Calculated properties

Formula; Symmetry; Case; Theory; Remark; Result; expt.
rock-salt ScP; Fm-3m; -; DFT-PBE; -; "average DOS within approximately ±0.2 eV of the Fermi level 0.127 states/eV per atom; Voigt–Reuss–Hill shear modulus 63.45 GPa; VRH Young's modulus 156.4 GPa; C11 219.0 GPa; C12 36.88 GPa; C44 49.65 GPa"; -
CuCoTiO4; Imma, No. 74; -; DFT-PBEsol; -; calculated VBM–CBM gap 0.4 eV; -
LaEuO3; P3m1, No. 156; -; MACE-MPA-0 (machine-learned potential); without LO-TO splitting; maximum zone-center phonon frequency (no LO-TO splitting) 418 cm-1; -
LuVO3; Pm-3m, No. 221; on the lattice of LaVO3; TPSS; doubtful; highest spin magnetic moment among all atomic sites 1.676 μB; unstrained LuVO3 (Pnma): ordered moment 1.2 μB (single crystal, for V, single-crystal neutron diffraction and spherical neutron polarimetry)
BiSb5Te9; -; nanosheet, -1% uniaxial strain in its plane, at right angles to a shortest lattice vector; revPBE; -; CBM depth below vacuum 4.2 eV; -
matlockite-type lanthanum oxychloride; -; -; DFT-r2SCAN; doubtful; harmonic mean of the directional hole effective masses 1.155 m_e; -
Pb2Zn2S3Se; P3m1; -; WC; -; effective mass of electrons 0.41 m_e; -
Pb2Si3Ge5; I-4m2; on the lattice of Sn2Si3Ge5; DFT-PBEsol; -; "mean NN distance 2.452 Å; mean bond length between the Pb site and its 4 nearest neighbours 2.636 Å"; -
K2Ca2AsBi; P4mm, No. 99; on the lattice of K2Ca2AsSb; DFT (LDA); -; "C33 40.44 GPa; C44 6.70 GPa; Hill-averaged Poisson ratio 0.300; polycrystalline longitudinal sound velocity 3.263 km s⁻¹; shear sound speed (polycrystalline) 1.744 km s⁻¹; ΘD (elastic) 179.4 K"; -
Ba2FeNbO6; P4/mmm; -; PET-OMat-S (machine-learned potential); not the ground state; "C44 93.01 GPa; Hill-averaged Poisson ratio 0.239; polycrystalline longitudinal sound velocity 6.436 km s⁻¹; shear sound speed (polycrystalline) 3.767 km s⁻¹; ΘD (elastic) 516.2 K"; -
AlGaMgO4; R3m, No. 160; -; WC; -; calculated Eg (direct) 2.925 eV; -
FeBi2SnO6; Cm, No. 8; -; DFT (LDA); "not the ground state; doubtful: it includes the strain energy of another functional's geometry"; heat of formation -1.3 eV atom⁻¹; -
CdI2-type magnesium bromide; -; -1% biaxial strain in the (0001) plane; PBE+D3(BJ); without LO-TO splitting; maximum zone-center phonon frequency (no LO-TO splitting) 311 cm-1; -
InScO3; R3c; at 5 GPa; DFT (LDA); -; calculated Eg (direct) 2.908 eV; -
HfTiB2; Pmc2_1, No. 26; -; DFT-PBEsol; -; "lattice constant a 3.120 Å; b 4.733 Å; unit cell dimension c 6.277 Å; ρ 8.886 g/cm^3; mean NN distance 2.116 Å; shortest center-to-vertex distance in the B coordination polyhedron 1.835 Å"; -
Ca2TiFeO6; P4/mmm, No. 123; -; DFT-PBEsol; -; volume per atom 11 Å3/atom; -
ε-Ag3Sn; -; -2.4% biaxial strain in the (001) plane; MACE-MPA-0 (machine-learned potential); -; volume per atom 19 Å3/atom; unstrained Ag3Sn (Pmmn): volume 18.49 Å³/atom (diffraction)
Ba3SiS; P3m1, No. 156; at 2 GPa; HSE06@PBE; -; calculated VBM–CBM gap 0.8 eV; -
MgCo6Ge6; P6/mmm, No. 191; -; RPBE; -; average DOS within approximately ±0.4 eV of the Fermi level 0.550 states/eV per atom; -
α-germanium; -; -; PET-MAD-S 1.6 (machine-learned potential); -; K0 60 GPa; bulk modulus 75 GPa (4-coordinated)
In2GeHfO7; Cm, No. 8; -; DFT-PBE; doubtful: it includes the strain energy of another functional's geometry; heat of formation -2.0 eV atom⁻¹; -
PdAgCuBi; P3m1, No. 156; -; DFT-PBEsol; -; ρ × λ parallel to the c axis 10.57 10⁻¹⁶ Ω m²; -
Li2TaNbO6; R-3, No. 148; +1% uniaxial strain along [11-20]; revPBE; doubtful; effective mass of electrons 0.61 m_e; -
CdZnS2; R3m, No. 160; -0.8% uniaxial strain along [0001]; DFT-PBEsol; -; "harmonic mean of the directional hole effective masses 0.328 m_e; E_strained − E_unstrained 0.469 meV atom⁻¹; applied uniaxial stress (σ > 0 for tension) -0.716 GPa"; -